First-principles data

* AsIn4P3 (P-43m, no. 215), in the unit cell of In4P3Sb: r2SCANh calculated minimum direct energy gap 0.908 eV
* F4La2S2Sr (I4/mmm, no. 139): HISS calculated minimum direct energy gap 3.135 eV
* O6SnSr2Ti (I4/m, no. 87): revM06 calculated minimum direct energy gap 7.060 eV
* monoclinic Ba2BiO6Sb: HSE06 calculated minimum direct energy gap 3.956 eV
* Bi2S2Te (C2/m, no. 12), ε_[100] = -1.5%, uniaxial: rev-vdW-DF2 calculated minimum direct energy gap 0.918 eV
* Ba2GaNbO6 (Fm-3m, no. 225): HSE06 calculated minimum direct energy gap 4.827 eV
* Al2Cu2S3Se (C2, no. 5), ε_[010] = -1%, uniaxial: HSE06 calculated minimum direct energy gap 2.881 eV, ΔE vs. the undeformed cell 0.361 meV per atom, uniaxial tensile stress (negative in compression) -0.595 GPa
* BaPbTe2 (R3m, no. 160): r2SCAN calculated minimum direct energy gap 1.754 eV
* CdHg2Se5Zn2 (R3m, no. 160): HISS+SOC calculated minimum direct energy gap 0.962 eV
* O4SbSc (C2/m, no. 12): LDA calculated minimum direct energy gap 3.457 eV
* HfS8Ti2Zr (P3m1, no. 156), ε_[11-20] = -1%, uniaxial: rVV10 calculated minimum direct energy gap 0.366 eV
* Sr2LaNbO6 (Fm-3m): HSE06 calculated minimum direct energy gap 4.557 eV
* HgPbSSe (P3m1, no. 156): HSE06 calculated minimum direct energy gap 1.595 eV
* Cu2GaInSSe3 (P1, no. 1): PBEsol (remark: doubtful: the gap is so narrow that the bands may be crossed or inverted) calculated minimum direct energy gap 0.077 eV
* Na3HF2 (Immm), +1.6% uniaxial strain along [001], other dimensions held: N12-SX calculated minimum direct energy gap 6.906 eV
* zinc blende GeSi (F-43m, no. 216), P = 6 GPa: HSE06 calculated minimum direct energy gap 3.312 eV
* AlAsGa6Sb6 (Imm2, no. 44), ε_[100] = +0.5%, uniaxial: r2SCAN calculated minimum direct energy gap 0.608 eV
* MgO2Zn (P3m1, no. 156), ε_[0001] = +4.5%, uniaxial: HSE06 calculated minimum direct energy gap 3.372 eV [measured: MgO2Zn (alloy, P63mc): band gap = 4.5 eV (film)]
* CSn (P42/mnm, no. 136): HSE06 (remark: doubtful: the pseudopotential, basis or grid may have caused an error) calculated minimum direct energy gap 2.578 eV
* Pb2Se3Zn (Cc, no. 9), in the unit cell of Cd2ZnSe3: MVS calculated minimum direct energy gap 1.362 eV
* In4PAs2Sb (P-4m2): HSE06 calculated minimum direct energy gap 0.344 eV, directional harmonic mean hole mass ⟨1/mh*⟩⁻¹ 0.066 m₀
* Mg4Se3Te (Cm, no. 8), +1% strain along [010], no Poisson relaxation: PBEsol+D3(BJ)-ATM calculated minimum direct energy gap 1.939 eV
* PtS6SnTi (R3, no. 146), P = 8 GPa: r2SCAN0 calculated minimum direct energy gap 1.878 eV
* Al2S3 (I41md, no. 109), in the unit cell of Ga2S3: HSE06 calculated minimum direct energy gap 4.298 eV [measured: unstrained Al2S3 (α, P61): band gap = 4.1 eV (300 K)]
* Ca2PF (Pmmn), +2% biaxial strain in the (001) plane: evGW0@r2SCAN calculated minimum direct energy gap 2.778 eV
* CaTaNbO6 (Cm): GW (G0W0 from HSE06) calculated minimum direct energy gap 6.398 eV
* AuBiCsK (Ama2, no. 40): CAM-B3LYP calculated minimum direct energy gap 3.740 eV
* MgMoN2 (P63/mmc): optB88-vdW calculated minimum direct energy gap 1.604 eV
* HgMgSe2 (Pmc21), +2.4% biaxial strain in the (001) plane: HSE06 calculated minimum direct energy gap 1.476 eV, ΔE vs. the undeformed cell 8.234 meV per atom, mean in-plane stress (negative in compression) 1.931 GPa
* GeHfO4 (I41/amd, no. 141): B1WC calculated minimum direct energy gap 5.922 eV
* CdP4STl4 (R3m, no. 160), P = 0.5 GPa: HISS calculated minimum direct energy gap 0.272 eV
* Cl6CsCu2Rh (R-3, no. 148), P = 6 GPa: HSE06 calculated minimum direct energy gap 2.266 eV